First-principles data

DFT (PBEsol) gives SrZrSb (space group I4/mmm) a volume per atom of 29 Å³/atom.

rev-vdW-DF2 gives ZrSnSe2Te2 (space group P-3m1) a volume per atom of 28 Å³/atom.

r2SCAN+D3(BJ) gives C8H5ClN4 (space group P-1) a volume per atom of 11 Å³/atom. In the lab, it shows a volume of 11.48 Å³/atom (187 K, diffraction).

rVV10 predicts that Ti2SSe3 (space group P2_1/m) has a volume per atom of 22 Å³/atom.